Pt substituting for Ir (PtIr) (next to 4 Ir, 6 Ta and 2 W) in orthorhombic Ta3WIr4 (Pmmm) (1 in 16) was studied in HSE06 hybrid DFT, where its substitution energy equals -0.18 eV.
trigonal Hf3Zr3ZnBi2 (P31m) was studied in optB88-vdW, where its density of states within about 0.4 eV of the Fermi level equals 0.674 states/eV per atom.
Ga substituting for Zn (GaZn) (next to 1 Ni and 2 Zn) in orthorhombic La2NiZn3 (Pmm2) (1 in 12) was studied in BEEF-vdW, where its density of states within about 0.4 eV of the Fermi level equals 0.892 states/eV per atom.
A film, in (110) orientation, of zirconium oxide (about 7 Å thick, with Hf for the outermost Zr) was studied in HSE06@PBE, where its electron affinity equals 2.01 eV.
Within r2SCAN+D3(BJ)-ATM, Si substituting for As (SiAs) in tetragonal ordered InAs0.5Sb0.5 (P4/nmm) (1 in 8) is found to have a density of states within about 0.4 eV of the Fermi level of 0.352 states/eV per atom.
A neutral C vacancy (next to 6 Nb) in TiNbGaC (P-3m1) (32-atom cell, from the pure elements) was studied in r2SCAN meta-GGA, where its defect formation energy equals 2.97 eV.
Within mBEEF, rhombohedral BaSrRhGe(11-20) surface (R3m) (8.6 Å film) is found to have a density of states within about 0.2 eV of the Fermi level of 0.647 states/eV per atom.
monoclinic Ba2MgAgAl4 (C2/m) was studied in AM05 (remark: doubtful: it includes the strain energy of another functional's geometry), where its energy of formation equals -0.09 eV per atom.
Within HSE06 hybrid DFT, tetragonal YbCuSb2(100) surface (P4/nmm) (12.9 Å film) (remark: doubtful: it includes the strain energy of another functional's geometry) is found to have a surface energy of 0.69 J/m².
Within r2SCAN meta-GGA, vanadium substituting for Cr in tetragonal Ti2CrIr2CoGa2 (P-4m2) (1 in 4) is found to have a lattice constant a of 4.281 Å, a lattice constant c of 6.096 Å, a mean distance from the doped site to its 8 nearest neighbours of 2.655 Å and a change in volume per atom of 0.516 %.
tetragonal PbCl2F (I4/mmm) was studied in HSE06 hybrid DFT, where its density equals 3.785 g/cm³, its mean distance to the nearest neighbour equals 2.345 Å, its lattice constant a equals 7.614 Å, its lattice constant c equals 8.993 Å, its mean distance from F to its nearest neighbour equals 2.135 Å and its mean distance from Cl to its nearest neighbour equals 2.498 Å.
Within DFT (PBEsol), UAs (Fm-3m) is found to have a volume of 23.0 Å³ per atom. In the lab, UAs (Fm-3m) shows a volume of 23.96 Å³/atom (diffraction).
The neutral Bi vacancy (VBi) in rhombohedral YCd2BiO6 (R3) (40-atom cell, from the pure elements) was studied in DFT-LDA (remark: doubtful: it includes the strain energy of another functional's geometry), where its defect formation energy equals 11.31 eV.
orthorhombic Pt3Sb2(110) surface (Ibam) (22.3 Å film) was studied in HSE06 hybrid DFT, where its computed band gap equals 0.00 eV.
orthorhombic Cs2Te3(110) surface (Cmc21) (13.7 Å film) was studied in HSE06@PBE, where its computed smallest direct gap equals 1.457 eV.
hexagonal Ti4InSnC2(11-20) surface (P-6m2) (6.2 Å film) was studied in r2SCAN meta-GGA, where its mean distance to the nearest neighbour equals 2.251 Å, its distance between the film's outermost nuclei equals 5.009 Å and its shortest distance between two atoms equals 1.989 Å.
monoclinic TaNb2W3Al2 (C2) was studied in rev-vdW-DF2, where its density of states within about 0.4 eV of the Fermi level equals 0.936 states/eV per atom.
Sr2P (R-3m) was studied in r2SCAN meta-GGA, where its density of states within about 0.2 eV of the Fermi level equals 0.446 states/eV per atom and its mean Fermi velocity equals 3.935 10⁵ m/s.
Within MS1, tetragonal MgRuGa(110) surface (I4mm) (6.7 Å film) is found to have a work function of 4.15 eV.
tetragonal Ba2RhAgN (P4/mmm) was studied in r2SCAN+rVV10, where its density of states within about 0.4 eV of the Fermi level equals 0.380 states/eV per atom.
Within EV93, monoclinic Ag2SiTe3(010) surface (P21/c) (3.6 Å film) is found to have an electron affinity of 3.33 eV.
orthorhombic ordered Mg0.25Cd0.75HfBi (Amm2) was studied in PET-OMat-S (machine-learned potential), where its shear modulus (Hill average) equals 21.16 GPa, its Young's modulus (Hill average) equals 56.92 GPa, its highest zone-centre vibration of the computed cell equals 215.5 cm⁻¹, its energy of mixing from MgHfBi and CdHfBi in the I4/mmm structure equals 0.912 meV/atom, its Poisson's ratio (Hill average) equals 0.345 and its longitudinal speed of sound in a polycrystal equals 2.923 km/s.
Within r2SCAN meta-GGA, tetragonal GdAg2(110) surface (I4/mmm) (13.0 Å film) is found to have a net moment of 2.50 μB per atom.
Sb substituting for S in 1T-PtS2 (P-3m1) (1 in 18) was studied in r2SCAN+D3(BJ), where its computed gap between filled and empty levels equals 0.000 eV.